Q: What does HSE give for Rb2SrP4O12 in I-4?
A: The calculated lowest direct bandgap is 7.51 eV, the volumetric mass density is 3.11 g/cc and the ΔE vs. competing phases is -11 meV/atom.

Q: What does HSE give for tetragonal AgMn2LiAs2 in No. 129?
A: The calculated lowest direct bandgap is 1.53 eV and the volumetric mass density is 5.35 g/cc.

Q: What does HSE give for rhombohedral MoBa3O6 in No. 148?
A: The calculated lowest direct bandgap is 3.75 eV, the volumetric mass density is 5.98 g/cc and the ΔE vs. competing phases is 25 meV/atom.

Q: What does HSE give for monoclinic YKCs2Br6 in No. 14?
A: The calculated lowest direct bandgap is 5.79 eV.

Task: estimate the HSE result for rhombohedral WSn2MgO6 in No. 160.
Answer: calculated lowest direct bandgap 3.07 eV

Q: What does HSE give for hexagonal IrSeBr in No. 186?
A: The calculated lowest direct bandgap is 2.35 eV.

Q: What does HSE give for hexagonal PbKSb in No. 186?
A: The calculated lowest direct bandgap is 0.83 eV, the volumetric mass density is 5.27 g/cc and the ΔE vs. competing phases is -24 meV/atom.

Task: estimate the GGA-PBE result for orthorhombic RhPSe in No. 29.
Answer: calculated lowest direct bandgap 1.42 eV

Q: What does HSE give for orthorhombic Au2CsI3 in No. 63?
A: The calculated lowest direct bandgap is 2.56 eV.

Q: What does HSE give for monoclinic Zr2Sc3Na3Se10 in No. 8?
A: The calculated lowest direct bandgap is 1.17 eV.

Q: What does HSE give for BaMgSi in Cmc21?
A: The calculated lowest direct bandgap is 0.58 eV.

Task: estimate the HSE result for SrCe4O9 in I-4.
Answer: calculated lowest direct bandgap 3.62 eV

Q: What does HSE give for Li2ZrBr4Cl2 in C2/m?
A: The calculated lowest direct bandgap is 3.96 eV.

Measurements on BeLiAs (ZrSiS type, P4/nmm) find a density of 3.41 g/cm³ (single crystal).
Task: estimate the HSE result for half-Heusler BeLiAs.
Answer: calculated lowest direct bandgap 3.43 eV, volumetric mass density 3.54 g/cc and ΔE vs. competing phases 74 meV/atom

Task: estimate the HSE result for K2Na2TeO5 in C2.
Answer: calculated lowest direct bandgap 3.68 eV

Q: What does HSE give for monoclinic SOBr2 in No. 14?
A: The calculated lowest direct bandgap is 3.72 eV.

Task: estimate the r2SCAN+rVV10 result for orthorhombic Y2NCl3 in No. 72.
Answer: calculated lowest direct bandgap 4.17 eV

Task: estimate the r²SCAN result for monoclinic Ti3Mn2LiO8 in No. 12.
Answer: calculated lowest direct bandgap 0.20 eV

In experiments on NaPF6 (Fm-3m), the density is 2.369 g/cm³ (298 K).
Q: What does r2SCAN0 give for cubic NaPF6 (sodium hexafluorophosphate) in No. 225?
A: The calculated lowest direct bandgap is 11.34 eV, the volumetric mass density is 2.43 g/cc and the ΔE vs. competing phases is 5 meV/atom.

Q: What does HSE give for orthorhombic CdNa2SiS4 in No. 31?
A: The calculated lowest direct bandgap is 3.21 eV.

Q: What does r²SCAN give for CsNaCd3S4 in R3m?
A: The calculated lowest direct bandgap is 1.46 eV.

In experiments on TaBiBa2O6 (R-3), the band gap is 3.2 eV (film, 40 nm, optical absorption).
Task: estimate the HSE result for cubic TaBiBa2O6 in No. 225.
Answer: calculated lowest direct bandgap 3.71 eV, volumetric mass density 7.96 g/cc and ΔE vs. competing phases 41 meV/atom

Q: What does HSE give for rhombohedral GaAgTl2F6 in No. 148?
A: The calculated lowest direct bandgap is 4.79 eV.

Task: estimate the r2SCAN+U result for triclinic CoBa2O3 in No. 2.
Answer: calculated lowest direct bandgap 2.60 eV

Q: What does HSEsol give for rhombohedral WPb2BaO6 in No. 148?
A: The calculated lowest direct bandgap is 3.47 eV, the volumetric mass density is 8.71 g/cc and the ΔE vs. competing phases is 132 meV/atom.

Task: estimate the r2SCAN+rVV10 result for monoclinic BiCa4Br5 in No. 12.
Answer: calculated lowest direct bandgap 1.43 eV

Q: What does HSE give for O3-type sodium thiochromite in No. 166?
A: The calculated lowest direct bandgap is 2.83 eV.

Task: estimate the r2SCAN+U result for Rb3Ni2F8 in Pmma.
Answer: calculated lowest direct bandgap 1.08 eV

Q: What does HSE06+D3 give for rhombohedral BiLaK2Te4 in No. 166?
A: The calculated lowest direct bandgap is 1.78 eV and the volumetric mass density is 5.50 g/cc.

Q: What does r²SCAN give for orthorhombic TiSrBaO4 in No. 63?
A: The calculated lowest direct bandgap is 4.27 eV.

Q: What does r2SCAN+rVV10 give for CdZnCl4 in C2/m?
A: The calculated lowest direct bandgap is 4.40 eV.

Q: What does HSE give for half-Heusler HfIrSb in F-43m?
A: The calculated lowest direct bandgap is 1.64 eV.